Calculated properties

When Mo substituting for V (8-fold site) in V3Ru5 in Pbam (1 in 12) is calculated with DFT (r2SCAN), the a-axis lattice constant is 5.217 angstrom, the lattice constant b is 10.09 angstrom, the unit-cell parameter c is 4.125 angstrom, the average distance from the dopant site to its 8 nearest neighbors is 2.549 angstrom and the atomic volume change ΔΩ/Ω_0 is 0.887 %. When a 2D sheet of TeSe2 in R-3m, no. 166 (2 layers) is calculated with HSE06+D3, the average nearest-neighbour interatomic distance is 2.790 angstrom, the geometric thickness (center to center of the outermost atoms) is 9.572 angstrom and the mean layer spacing is 6.296 angstrom. We ran mBEEF on Cl substituting for O (2-fold site) in MnHfAs2O8 in I-4m2 (1 in 24) (remark: not the ground state) and found that its net magnetic moment of the simulation cell (spin only) is 14 Bohr magnetons and its largest atomic spin magnetic moment is 4.615 Bohr magnetons. When Ag2HgGeSeTe3 in Cm, no. 8 is calculated with PET-MAD-S 1.6 (machine-learned potential), the incompressibility is 43 GPa. We ran DFT (r2SCAN) on an arsenic atom occupying a copper lattice site in NiAs-type SnCu (6.25% As) and found that its density of electronic states g(E) within roughly 0.4 eV on either side of the Fermi level is 0.342 states/eV per atom. When a neutral In vacancy (site 2 of 2) in LaIn2BiSe4 in P2/m (32-atom cell, from the pure elements) is calculated with PET-OMat-S (machine-learned potential), the formation energy E_f is 0.38 eV. When a tin atom occupying a silicon lattice site in chalcopyrite-type ZnSiP2 (25% Sn) is calculated with evGW@r2SCAN, the calculated largest energy gap near the Fermi level is 2.005 eV and the calculated HOMO-LUMO energy gap ΔE_HL is 2.005 eV. Measurements on undoped ZnSiP2 (chalcopyrite, I-42d) find a band gap of 2.07 eV. We ran DFT-LDA on NbRhNi in Amm2, no. 38 and found that its density of electronic states g(E) within roughly 0.4 eV on either side of the Fermi level is 0.708 states/eV per atom. We ran HISS on the (100) surface of PuOF in P4/nmm (5.9 Å film) and found that its ionization energy is 3.63 eV. When a neutral indium vacancy in SrLaAuIn in F-43m, no. 216 (32-atom cell, from the pure elements) is calculated with hybrid DFT (HSE06) (remark: doubtful: it includes the strain energy of another functional's geometry), the formation energy E_f is 0.73 eV. When a neutral ruthenium vacancy in Cr2Ru in Fd-3m, no. 227 (24-atom cell, Cr-rich) is calculated with hybrid DFT (HSE06) (remark: doubtful: it includes the strain energy of another functional's geometry), the formation energy E_f is 6.15 eV. When a BaLaFeO4(100) slab in I4mm, no. 107 (7.5 Å film) is calculated with hybrid DFT (HSE06), the ionization energy is 4.30 eV. We ran DFT-LDA on a silicon atom occupying a gallium lattice site (site 1 of 3) in Ga3Al4P6As in Cm, no. 8 (1 in 9) (remark: doubtful: it includes the strain energy of another functional's geometry) and found that its substitution energy is 1.26 eV. When a MoIr2(100) slab in Pnma, no. 62 (9.5 Å film) is calculated with hybrid DFT (HSE06), the density of electronic states g(E) within roughly 0.2 eV on either side of the Fermi level is 0.568 states/eV per atom. We ran rVV10 on a 2D sheet of YHBrI in P-3m1, no. 164 (3 layers) and found that its directionally averaged hole effective mass (harmonic mean) is 1.037 m_e. When a neutral copper vacancy (next to 9 Al and 3 Mo) in NbMoCu2Al8 in P312, no. 149 (36-atom cell) is calculated with DFT (r2SCAN), the mean radial shift ⟨Δr⟩ of the defect's first neighbours (negative if inward) is -0.010 angstrom and the maximum host-atom displacement is 0.292 angstrom. We ran hybrid DFT (HSE06) on a rhenium atom occupying an iridium lattice site in rutile IrO2 (1 in 8) (remark: doubtful) and found that its net magnetic moment of the simulation cell (spin only) is 0.000 Bohr magnetons. We ran PBEsol+D3(BJ) on a neutral sodium-on-indium antisite defect in NaInGe2O6 in C2/c, no. 15 (40-atom cell, from the pure elements) (remark: doubtful: it includes the strain energy of another functional's geometry) and found that its formation energy E_f is 4.42 eV. We ran hybrid DFT (HSE06) on Pt substituting for Cu (site 1 of 3) in AuCu6Sn5 in P-6m2 (1 in 18) (remark: doubtful) and found that its substitution energy is -1.53 eV. When Li2YLuF8 in I-4, no. 82 is calculated with WC, the atomic volume is 11.8 Å³ per atom. We ran HISS on a neutral scandium vacancy (site 2 of 4) in ordered Sc0.875Ga0.125N in C2/m, no. 12 (32-atom cell) (remark: doubtful: the moment doesn't fit the electron count, so bands are partly filled on this k-mesh) and found that its calculated largest energy gap near the Fermi level is 1.099 eV, its calculated HOMO-LUMO energy gap ΔE_HL is 0.000 eV, its net magnetic moment of the simulation cell (spin only) is 2.25 Bohr magnetons and its largest atomic spin magnetic moment is 0.625 Bohr magnetons. We ran r2SCAN+rVV10 on a neutral boron-on-beryllium antisite defect (site 1 of 2) in Be2H4BNO3F2 in R3, no. 146 (52-atom cell) and found that its calculated largest energy gap near the Fermi level is 6.689 eV and its calculated HOMO-LUMO energy gap ΔE_HL is 0.000 eV. In experiments on undoped Be2H4BNO3F2 (R32), the optical gap is 8.12 eV (UV absorption edge). We ran HSE12s on a lead atom occupying an aluminum lattice site in D03-ordered Fe3Al (25% Pb) and found that its density of electronic states g(E) within roughly 0.4 eV on either side of the Fermi level is 0.396 states/eV per atom, its DOS spin polarization near E_F is -40.04 %, its net magnetic moment of the simulation cell (spin only) is 35.68 Bohr magnetons and its largest atomic spin magnetic moment is 3.229 Bohr magnetons. We ran DFT (r2SCAN) on Ir2Pt6GeSi7 in Pm, no. 6 and found that its a-axis lattice constant is 5.504 angstrom, its lattice constant b is 3.615 angstrom and its unit-cell parameter c is 12.06 angstrom.